DFT results

Task: estimate the r2SCAN result for a sheet of AlI3 (remark: without LO-TO splitting).
Answer: ω_max(Γ) 334 cm-1

Task: estimate the rigid-ion Morse (force field) result for Sn2ZnSrO6 [P4/mmm] (remark: without LO-TO splitting).
Answer: ω_max(Γ) 792 cm-1

Q: What does LDA give for B2 AlRu (remark: without LO-TO splitting)?
A: The ω_max(Γ) is 327 cm-1.

Q: What does PBEsol give for ZnCdMgO3 [Cm] (+3% [010]/[001] shear strain) (remark: without LO-TO splitting)?
A: The ω_max(Γ) is 532 cm-1.

Task: estimate the MACE-MPA-0 (machine-learned potential) result for Al2NiRh [P4/mmm] (at a pressure of 4.5 GPa) (remark: without LO-TO splitting).
Answer: ω_max(Γ) 388 cm-1

Task: estimate the r²SCAN+D3(BJ) result for ordered GaTe0.5Se0.5 [P-6m2] (at a pressure of 3 GPa) (remark: without LO-TO splitting).
Answer: ω_max(Γ) 314 cm-1

Q: What does PET-OMat-S (machine-learned potential) give for fluorite-type CoSi2 (remark: without LO-TO splitting)?
A: The ω_max(Γ) is 342 cm-1.

Q: What does r²SCAN+D3(BJ)-ATM give for Al3P2As [Imm2] (remark: without LO-TO splitting)?
A: The ω_max(Γ) is 442 cm-1.

Q: What does MACE-MPA-0 (machine-learned potential) give for V2N [P42/mnm] (remark: without LO-TO splitting)?
A: The ω_max(Γ) is 605 cm-1.

Task: estimate the PBE result for YbMg2SbBi [P3m1] ([0001] axis strained uniaxially by -2.25%) (remark: without LO-TO splitting).
Answer: ω_max(Γ) 229 cm-1

Task: estimate the PET-MAD-S 1.6 (machine-learned potential) result for SiGe [Pmma] (+2.4% biaxial strain in the (100) plane) (remark: without LO-TO splitting).
Answer: ω_max(Γ) 469 cm-1
Experimentally, Si0.5Ge0.5 (diamond-type random alloy, Fd-3m) has a highest zone-centre phonon of 490 cm⁻¹ (film, 300 K, Raman scattering).

Q: What does PBE+D4 give for Ag2BaSe2 [I4/mmm] ((001) biaxial strain, ε = +2%) (remark: without LO-TO splitting)?
A: The ω_max(Γ) is 162 cm-1.

Q: What does PBEsol give for AlIn2P3 [P-3m1] (remark: without LO-TO splitting)?
A: The ω_max(Γ) is 274 cm-1.

Task: estimate the r2SCAN result for ordered GaP0.75As0.25 [Amm2] (remark: without LO-TO splitting).
Answer: ω_max(Γ) 363 cm-1

Task: estimate the Tersoff (force field) result for wurtzite GaN [P63mc] ((11-20) biaxial strain, ε = -1.5%) (remark: without LO-TO splitting).
Answer: ω_max(Γ) 811 cm-1
Experiment gives unstrained GaN (P63mc) a highest zone-centre phonon of 692 cm⁻¹ (300 K, inelastic x-ray scattering).

Q: What does GFN1-xTB (tight binding) give for ordered Mo0.5W0.5S2 [P-6m2] ((0001) biaxial strain, ε = -1%) (remark: doubtful: it relaxed to a cell whose proportions differ from the given one's by over 8%; without LO-TO splitting)?
A: The ω_max(Γ) is 451 cm-1.

Task: estimate the SevenNet-0 (machine-learned potential) result for Na3Cl2Br [I4/mmm] ((110) biaxial strain, ε = +2%) (remark: without LO-TO splitting).
Answer: ω_max(Γ) 177 cm-1

Task: estimate the MACE-MPA-0 (machine-learned potential) result for Fe3Ru3La2Si4 [P2/m] (remark: without LO-TO splitting).
Answer: ω_max(Γ) 363 cm-1

Q: What does PET-OMat-S (machine-learned potential) give for Ni2Pt2SiGe3 [Pm] (remark: without LO-TO splitting)?
A: The ω_max(Γ) is 337 cm-1.

Q: What does SevenNet-0 (machine-learned potential) give for InGaAsSb [R3m] (remark: without LO-TO splitting)?
A: The ω_max(Γ) is 194 cm-1.

Q: What does MACE-MPA-0 (machine-learned potential) give for Y2NiTiO6 [P4/mmm] (remark: not the ground state; without LO-TO splitting)?
A: The ω_max(Γ) is 738 cm-1.

Q: What does PBEsol give for argutite (GeO2) ((001) biaxial strain, ε = +0.5%) (remark: without LO-TO splitting)?
A: The ω_max(Γ) is 808 cm-1.
As measured, unstrained GeO2 (rutile, P42/mnm) has a highest zone-centre phonon of 870 cm⁻¹ (single crystal, B2g, Raman).

Q: What does LDA give for SiGe5 [I-4m2] (at 3 GPa) (remark: without LO-TO splitting)?
A: The ω_max(Γ) is 417 cm-1.

Q: What does r²SCAN+rVV10 give for B2Se3 [R-3c] (remark: without LO-TO splitting)?
A: The ω_max(Γ) is 768 cm-1.